| compound | symmetry | system | method | remark | calculated energy band gap [eV] | experimental value |
|---|---|---|---|---|---|---|
| platinum(II) sulfide (PtS) | P42/mmc, tetragonal | on the r2SCAN structure | PBE0 | - | 2.33 | band gap 0.64 eV (thermal gap) |
| K3Nb2AsSe11 | Cc, monoclinic | - | HSE06 | - | 2.02 | - |
| cubic indium phosphide | F-43m, cubic | - | HSEsol | - | 1.41 | band gap 1.35 eV (cubic (-43m)) |
| defect chalcopyrite zinc gallium selenide | - | on the r2SCAN structure | GLLB-SC | - | 2.60 | band gap 2.47 eV (powder, 295 K, diffuse reflectance) |
| Na2CdGe2Se6 | Cc, monoclinic | - | r²SCANh | - | 2.54 | - |
| TlCl | Pm-3m | on the r2SCAN+rVV10 structure | B3LYP | - | 3.24 | band gap 3.25 eV (CsCl structure, 4.2 K, indirect, X6+ to R6-) |
| tetratitanium heptoxide (Ti4O7) | P-1, triclinic | - | HSE06+D3 | - | 1.36 | Ti4O7 (phase not stated): optical gap 0.25 eV (low-temperature phase, approximate, optical absorption onset) |
| KAg2PS4 | I-42m, tetragonal | on the r2SCAN structure | CAM-B3LYP | - | 5.06 | optical gap 2.92 eV (at an unstated temperature, from a Tauc plot) |
| KSi2P3 | C2/c | - | BEEF-vdW | - | 1.16 | - |
| rhombohedral cesium germanium iodide | - | on the r2SCAN+rVV10 structure | HSE06 | - | 1.09 | band gap 1.74 eV (300 K, band-edge photoluminescence peak) |
| calcium gallate (CaGa2O4) | Pna21, orthorhombic | - | B3LYP | - | 5.04 | - |
| marcasite-type RuAs2 | Pnnm | - | vdW-DF2 | - | 0.40 | band gap 0.69 eV (powder, temperature-dependent resistivity) |
| ZrSiO4 | I41/amd | on the r2SCAN structure | G0W0 from HSE06 | - | 7.77 | band gap 6.5 eV (body-centred tetragonal, approximate) |
| Ba8Sn4S15 | Pca21, orthorhombic | - | PBE0 | - | 3.66 | band gap 2.31 eV (orthorhombic) |
| SrSn2Se4 | Fdd2, orthorhombic | on the r2SCAN+rVV10 structure | CAM-B3LYP | it relaxed far from the starting structure | 4.38 | - |
| scheelite hafnium germanate | - | - | HSE06, corrected for spin-orbit coupling | - | 6.22 | - |